First-principles data

Within PET-OMAD-S (machine-learned potential), Sn substituting for B (6-fold site) in α-B (R-3m) (1 in 48) is found to have a substitution energy of 6.06 eV.
Within GAM, the (10-10) surface of Mg3Rh2NiIn3 (P-62m) (6.5 Å film) is found to have a density of states within about 0.2 eV of the Fermi level of 0.501 states/eV per atom.
Within HISS+SOC, a (11-20)-oriented surface of LuKO2 (P63/mmc, #194) (5.0 Å film) is found to have an electron affinity of 1.01 eV.
Neutral V_Te (site 3 of 4) in ZnBeTe2 (Cm, #8) (32-atom cell, from the pure elements) was studied in HSE06 (remark: doubtful: it includes the strain energy of another functional's geometry), where its formation energy equals 3.39 eV.
Within r2SCAN+rVV10, a (100)-oriented surface of ZrRa2O4 (I4/mmm, #139) (10.5 Å film) is found to have a calculated smallest direct gap of 2.763 eV.
A (11-20)-oriented surface of HgCs4P2 (R-3m, #166) (9.2 Å film) was studied in r²SCAN, where its calculated band gap equals 0.65 eV.
Within GGA-PBEsol, Al2Ta4CN (P-3m1, #164) is found to have a lowest optical phonon at the zone centre (negative if imaginary) of 63.89 cm⁻¹.
Within HSE06, B2 IrYb is found to have a mean Fermi velocity of 3.066 10⁵ m/s.
CoCrV2 (P4/mmm, #123) was studied in LDA, where its density of states within about 0.4 eV of the Fermi level equals 1.197 states/eV per atom and its largest spin moment on one atom equals 0.000 μB.
Hg_Zn in Zn4Cu4Au (I4/mmm, #139) (1 in 12) was studied in r²SCAN, where its lattice constant a equals 7.931 Å, its lattice constant c equals 3.840 Å, its mean distance from the doped site to its 12 nearest neighbours equals 2.735 Å and its change in volume per atom equals 2.275 %.
SnBaS3 (Pnma, #62) was studied in PET-OMat-S (machine-learned potential), where its volume equals 27.0 Å³/atom.
Within GGA-PBEsol, Fe2YBSi (I4mm, #107) (remark: doubtful: it relaxed to a cell whose proportions differ from the given one's by over 8%) is found to have a transverse speed of sound in a polycrystal of 3.715 km/s and an elastic Debye temperature of 524.1 K.
Within MACE-MPA-0 (machine-learned potential), a (10-11)-oriented surface of Zn4Cu2Mg (R-3m, #166) (10.8 Å film) (remark: doubtful: the cells may differ in a second way, such as a distortion that only some of them made, so their differences needn't come from the stated change) is found to have a surface energy of 0.81 J/m2.
Within optB86b-vdW, Al substituting for Zn in Cs2ZnPo2 (C2/c) (1 in 6) (remark: doubtful: the moment doesn't fit the electron count, so bands are partly filled on this k-mesh) is found to have a net spin moment of the cell of 0.778 μB and a largest spin moment on one atom of 0.093 μB.
Within HSE06, Cs_K (next to 4 Bi, 1 K and 6 Na) in ordered K1.5Na1.5Bi (P3m1, #156) (1 in 12) is found to have a calculated widest gap near the Fermi level of 0.305 eV and a calculated gap between filled and empty levels of 0.305 eV.
Br_S in Sc4NS (C2/m, #12) (1 in 6) was studied in LDA (remark: doubtful: it includes the strain energy of another functional's geometry), where its substitution energy equals 2.35 eV.
Within N12, a (100)-oriented surface of lanthanum diantimonide (LaSb2) (P4/nmm, #129) (13.6 Å film) is found to have a work function of 2.47 eV.
Within GGA-PBEsol, GaMn4Ge (Cmcm, #63) is found to have a density of states within about 0.4 eV of the Fermi level of 0.975 states/eV per atom, a spin polarisation near the Fermi level of 17.90 % and a largest spin moment on one atom of 2.263 μB.
Neutral V_O (next to 1 Ag, 2 Pt and 1 Sc) in PtAgScO4 (Imma, #74) (28-atom cell) was studied in r2SCAN+D3(BJ), where its calculated widest gap near the Fermi level equals 0.661 eV and its calculated gap between filled and empty levels equals 0.661 eV.
Sb_Sn (site 3 of 3) in BiSn3Cu4 (Pmm2, #25) (16.7% Sb) was studied in LDA, where its density of states within about 0.4 eV of the Fermi level equals 0.341 states/eV per atom.
Zr_Nb in NbSc2Si2 (P4/mbm, #127) (1 in 6) was studied in r2SCAN+SOC, where its substitution energy equals -0.18 eV.
Neutral Cu_i in ordered PtS1.5Se0.5 (P3m1, #156) (36-atom cell, from the pure elements) was studied in HSE06+D3(BJ) (remark: doubtful: it includes the strain energy of another functional's geometry), where its formation energy equals 1.16 eV.
Neutral V_Hf in IrWHf2O8 (Cmmm, #65) (24-atom cell, from the pure elements) was studied in GAM, where its formation energy equals 6.55 eV.
Within GGA-PBEsol, a (11-20)-oriented surface of SnPbMgS3 (P3m1, #156) (4.0 Å film) is found to have a surface energy of 0.23 J/m2.
Within r²SCAN, As_Zn in zinc-blende ZnS (F-43m, #216) (1 in 27) is found to have a calculated widest gap near the Fermi level of 1.700 eV and a calculated gap between filled and empty levels of 0.000 eV. When undoped ZnS (zinc blende, F-43m) is measured, the band gap is 3.68 eV (direct, bulk).
Within GGA-PBEsol, a (100)-oriented surface of Bi2Ba4O (I4mm, #107) (7.8 Å film) is found to have a surface energy of 0.62 J/m2.
Within r2SCANh, Ga2Te5 (I4/m) is found to have a calculated widest gap near the Fermi level of 1.745 eV and a calculated gap between filled and empty levels of 1.745 eV. Experimentally, Ga2Te5 (I4/m) has a smallest direct gap of 1.36 eV (film, optical absorption corrected for scattering).
Within PET-OMAD-S (machine-learned potential), a (11-20)-oriented surface of In5Te2SeS2 (R-3m, #166) (8.3 Å film) is found to have a surface energy of 0.27 J/m2.
A neutral S-on-Pd antisite (site 1 of 2) in SrPd2S4 (P21/m) (28-atom cell, from the pure elements) was studied in PET-OMAD-S (machine-learned potential), where its formation energy equals 1.70 eV.
Within SevenNet-0 (machine-learned potential), Mg substituting for Ti (3-fold site) in Ti3ZnC2 (P63/mmc) (1 in 24) is found to have a substitution energy of 2.10 eV.
Cd substituting for Si in ZrSiO4 (I41/amd) (1 in 6) was studied in AM05, where its net spin moment of the cell equals 2 μB and its largest spin moment on one atom equals 0.429 μB.
Within HISS, a (001)-oriented surface of Rh4YGe2 (P42/mnm, #136) (5.8 Å film) is found to have a work function of 4.52 eV.